Simulation summary

We ran HISS on a neutral Al-on-V antisite in V2Al3 (C2/m) (30-atom cell) and found that its density of states within about 0.4 eV of the Fermi energy is 0.271 states/eV per atom.
We ran SevenNet-l3i5 (machine-learned potential) on a neutral Ca-on-Ba antisite (CaBa) in ordered Ba$_{0.8}$Ca$_{0.2}$F$_2$ (#87) (30-atom host supercell, chemical potentials taken from the elemental phases) and found that its defect formation energy is 0.3 eV.
We ran r²SCAN on MnAuO$_3$ (#11) (remark: not the ground state) and found that its volume per atom is 13 A^3/atom.
We ran r2SCAN+D3(BJ) on AgInP$_2$Se$_6$ (#163) and found that its a is 6.489 Å and its lattice constant c is 13.39 Å. Experiment gives AgInP2Se6 (P-31c) a = 6.473 Å (295 K, powder X-ray diffraction).
When a neutral C-on-Ge antisite (CGe) (next to 2 Ge and 2 Si) in Ge$_3$Si$_2$C$_3$ (#42) (40-site supercell) is calculated with DD-RSH-CAM, the calculated largest E$_g$ near the Fermi energy is 1.049 eV and the calculated E$_{LUMO}$ − E$_{HOMO}$ is 1.049 eV.
When a (010) slab of NiSn$_2$ (#62) (thickness t = 8.0 Å) is calculated with r²SCAN, the average nearest-neighbor distance is 2.539 Å, the extent of the slab's atomic coordinates along the surface normal is 6.537 Å and the closest atom–atom distance is 2.501 Å.
We ran HSE on a neutral Cd vacancy (next to 3 S and 1 Se) in Cd3Zn2SSe4 (Cm) (30-atom cell) (remark: doubtful: the moment doesn't fit the electron count, so bands are partly filled on this k-mesh) and found that its calculated largest E$_g$ near the Fermi energy is 1.494 eV, its calculated E$_{LUMO}$ − E$_{HOMO}$ is 0.000 eV, its net spin magnetic moment per cell is 1 Bohr magnetons and its largest single-site spin moment (m$_{max}$) is 0.479 Bohr magnetons.
We ran optB88-vdW on a neutral Au-site vacancy (VAu) (site 3 of 5) in Ca$_4$Au$_5$Si$_3$ (#8) (36-atom host supercell, chemical potentials taken from the elemental phases) (remark: doubtful: it includes the strain energy of another functional's geometry) and found that its defect formation energy is 1.5 eV.
When a Gd substitutional (GdNb) in bcc Nb (1 of 32 replaced) is calculated with GGA-PBEsol, the a is 3.286 Å, the average nearest-neighbor distance at the 8-coordinate dopant site is 2.923 Å and the relative change in volume per atom is 1.237 %.
We ran DFT-LDA on Ni3Bi2Te2 (C2/m) and found that its density of states within about 0.2 eV of the Fermi energy is 0.614 states/eV per atom.
We ran DFT-LDA on Mg2PtSn (P4/mmm) and found that its ΔE$_f$ is -0.5 eV/atom.
We ran rev-vdW-DF2 on a (11$\bar{2}$0) slab of LaHg$_2$ (#191) (thickness t = 7.5 Å) and found that its vacuum work function is 4.0 eV.
When a neutral Ca-site vacancy (VCa) (8-fold site) in CaGe$_2$ (#164) (germanium-rich, 36 atoms/cell) is calculated with r2SCAN+SOC (remark: doubtful: it includes the strain energy of another functional's geometry), the defect formation energy is 1.1 eV.
We ran GGA-PBEsol on an Ir-on-Rh substitution (IrRh) in Rh$_2$ZnGe (#123) (1 of 16 replaced) and found that its density of states within about 0.4 eV of the Fermi energy is 0.411 states/eV per atom.
When the (110) surface of Li2BrI (I-42d) (4.3 Å film) is calculated with HSE, the average nearest-neighbor distance is 2.483 Å, the extent of the slab's atomic coordinates along the surface normal is 2.726 Å and the closest atom–atom distance is 2.420 Å.
When a neutral Pt-site vacancy (VPt) in Pt$_3$Pd$_3$Zn (#176) (28-site supercell) is calculated with HISS, the density of states within about 0.4 eV of the Fermi energy is 0.771 states/eV per atom.